With PET-OMat-S (machine-learned potential), we obtain for TaNb₂HfC₄ (No. 160) (remark: without LO-TO splitting) a highest-frequency Γ mode without LO–TO splitting of 668 cm⁻¹.

With GGA-PBE, we obtain for TiV2NbO8 (Pmmm) (-0.8% uniaxial strain along [100]) a maximum first-shell O–neighbour separation r_max of 2.007 Å and an average transverse strain of 0.253 %.

Calculations on Ni₄GeSi₃ (No. 6) (-1.5% biaxial strain in the (001) plane) with PET-OMat-S (machine-learned potential) yield an E_strain of 4.169 meV per atom and a direction-averaged in-plane stress σ_ip (positive for tension) of -3.657 GPa.

Calculations on MoTaP₂Cl₂ (No. 187) with vdW-DF yield an electronic DOS in a window of about ±0.2 eV centered on the Fermi energy of 0.708 states/eV per atom.

With GGA-PBEsol, we obtain for high-temperature Ru₂Ge₃ a V/N of 15.0 Å^3/atom. In the lab, Ru2Ge3 (P-4c2) shows a volume of 14.76 Å³/atom (diffraction).

Calculations on wurtzite BP (-1.5% uniaxial strain along [11-20]) with GGA-PBE (remark: without LO-TO splitting) yield a highest-frequency Γ mode without LO–TO splitting of 815 cm⁻¹. As measured, unstrained BP (zinc blende, F-43m) has a highest zone-centre phonon of 794 cm⁻¹ (300 K, Raman scattering).

With Stillinger-Weber (force field), we obtain for Cd3ZnTe2Se2 (Cmm2) a V/N of 29.3 Å^3/atom.

With PET-MAD-S 1.6 (machine-learned potential), we obtain for Co₆NbTa (No. 187) (-1.2% biaxial strain in the (0001) plane) an E_strain of 5.177 meV per atom and a direction-averaged in-plane stress σ_ip (positive for tension) of -6.068 GPa.

Calculations on wurtzite AlSb (-1% biaxial strain in the (10-10) plane) with HSE06@PBE yield a calculated E_g of 1.41 eV. As measured, unstrained AlSb (phase not stated) has a band gap of 1.6 eV (indirect, approximate absorption edge, optical absorption).

Calculations on TaHfN₂ (No. 123) with SevenNet-0 (machine-learned potential) yield a V/N of 11.2 Å^3/atom.

Calculations on Al₆N₅P (No. 8) with GGA-PBE yield an electron effective mass of 0.27 m₀.

With HSE06@PBE, we obtain for ZnCdTe₂ (No. 160) a calculated E_g of 1.54 eV.

With PET-MAD-S 1.6 (machine-learned potential), we obtain for Sn₃Si₅ (No. 8) a V/N of 25.2 Å^3/atom.

Calculations on Sn2SSe3 (P2/m) (+1.2% biaxial strain in the (001) plane) with PBE+D3(BJ) yield a lattice parameter a of 6.650 Å, a cell length b of 3.846 Å, a length of lattice vector c of 11.77 Å, a density of 5.585 g cm⁻³, a mean nearest-neighbour distance of 2.696 Å and a shortest bond length from Se to its first coordination sphere of 2.726 Å.

With PET-OMat-S (machine-learned potential), we obtain for Ta₃Zr₂N₅ (No. 166) a ΔE_f of -1.28 eV per atom.

Calculations on VTiC2 (P-6m2) with MS2 yield an electronic DOS in a window of about ±0.2 eV centered on the Fermi energy of 0.438 states/eV per atom and a mean magnitude of the group velocity on the Fermi surface of 4.556 10⁵ m/s.

Calculations on FeRuSr₂O₆ (No. 123) (+1.5% uniaxial strain along [110]) with rSCAN yield an electronic DOS in a window of about ±0.2 eV centered on the Fermi energy of 0.179 states/eV per atom, a spin polarization P close to the Fermi level of -27.86 % and a maximum atom-resolved spin moment of 3.607 μ_B.

Calculations on In₃PAsBi (No. 6) (+1.6% biaxial strain in the (001) plane) with GGA-PBE yield a lattice parameter a of 7.901 Å, a cell length b of 4.526 Å, a length of lattice vector c of 10.90 Å, a density of 5.620 g cm⁻³, a mean nearest-neighbour distance of 2.699 Å and a shortest bond length from Bi to its first coordination sphere of 2.898 Å.

Calculations on a two-dimensional crystal of PbO with HSE03 yield a VBM depth below vacuum of 5.32 eV.

With r²SCAN, we obtain for Al₂ScInO₆ (No. 14) (+0.5% biaxial strain in the (001) plane) a calculated direct band gap of 2.714 eV.

With r2SCAN+D3(BJ), we obtain for tetragonal SnO (+2% biaxial strain in the (001) plane) (remark: doubtful) an E_strain of 7.530 meV per atom.

Calculations on CoMnS (No. 216) (at 6 GPa) with LDA yield a net magnetization of 1.33 Bohr magnetons per atom.

Calculations on Cu6InSn (P4/mmm) (-1% biaxial strain in the (001) plane) with GGA-PBE yield a lattice parameter a of 3.831 Å, a length of lattice vector c of 7.852 Å, a density of 8.861 g cm⁻³, a mean nearest-neighbour distance of 2.709 Å, a shortest bond length from Sn to its first coordination sphere of 2.709 Å and a maximum first-shell Sn–neighbour separation r_max of 2.739 Å.

With GGA-PBEsol, we obtain for anhydrite (CaSO₄) (No. 63) a lattice parameter a of 6.994 Å, a cell length b of 6.183 Å, a length of lattice vector c of 7.003 Å, a density of 2.986 g cm⁻³ and a mean nearest-neighbour distance of 1.627 Å. Experiment gives it a = 6.992, b = 6.241, c = 7 Å (diffraction, on the paper's own axes) and a density of 2.96 g/cm³ (CaSO4 II (anhydrite)).